{"compound": "CsCuThTe3", "space_group": "Cmcm", "method": "r²SCAN+rVV10", "net spin moment [Bohr magnetons per atom]": 0.00}
{"compound": "theta-Al₂O₃", "method": "r²SCAN0", "atomic volume [Å3/atom]": 9.2, "lab value": "volume 9.37 Å³/atom (diffraction)"}
{"compound": "Ga3 Ni2 Pt1 Zr3", "space_group": "P-62m", "method": "r²SCAN", "modulus of rigidity [GPa]": 78, "Young's modulus E [GPa]": 202}
{"compound": "Ba1 Bi1 F6 Tl1", "space_group": "P-6", "method": "HSEsol", "calculated electronic band gap [eV]": 4.86}
{"compound": "Cr1 F4 Na2", "space_group": "P2₁/c", "method": "r²SCAN+rVV10", "atomic volume [Å3/atom]": 12.4, "lab value": "volume 12.92 Å³/atom (diffraction)"}
{"compound": "Ag2 I6 Te1", "space_group": "Fdd2", "method": "r²SCAN", "volumetric mass density [g/cc]": 5.13, "E_compound − E_competing phases [meV/atom]": 19, "cohesion energy [eV atom⁻¹]": 1.92}
{"compound": "Cr1 K1 Te1", "space_group": "P4/nmm", "method": "r²SCAN+rVV10", "net spin moment [Bohr magnetons per atom]": 0.00}
{"compound": "Ca2 I5 S1 Sb1", "space_group": "C2/m", "method": "r²SCAN+rVV10", "enthalpy of formation [eV atom⁻¹]": -1.33}
{"compound": "W3BP2", "space_group": "Fdd2", "method": "GGA-PBE", "atomic volume [Å3/atom]": 13.5}
{"compound": "Ba1 Ga2 Ge4", "space_group": "C2/m", "method": "GGA-PBEsol", "atomic volume [Å3/atom]": 24.4}
{"compound": "Ag1 Cu1 S3 Si1", "space_group": "Cc", "method": "r²SCANh", "atomic volume [Å3/atom]": 19.2}
{"compound": "Be3 P2", "space_group": "I4₁/acd", "method": "HSEsol", "calculated minimum vertical gap between the valence and conduction bands [eV]": 1.35, "volumetric mass density [g/cc]": 2.28, "E_compound − E_competing phases [meV/atom]": -88, "lab value": "density 2.23 g/cm³ (tetragonal)"}
{"compound": "KCoFeO4", "space_group": "I-4", "method": "r²SCAN", "net spin moment [Bohr magnetons per atom]": 0.00}
{"compound": "C4 Os1 Sc3", "space_group": "Immm", "method": "r²SCAN", "modulus of rigidity [GPa]": 127.5, "Young's modulus E [GPa]": 316}
{"compound": "CaUSn6", "space_group": "Fm-3m", "method": "GGA-PBE", "volumetric mass density [g/cc]": 7.96, "E_compound − E_competing phases [meV/atom]": 2, "cohesion energy [eV atom⁻¹]": 3.67, "density of states at the Fermi level [per eV per atom]": 0.92}
{"compound": "Be1 Te2", "space_group": "P-42₁m", "method": "rVV10", "exfoliation energy normalised by in-plane area [meV/Å²]": 23.6}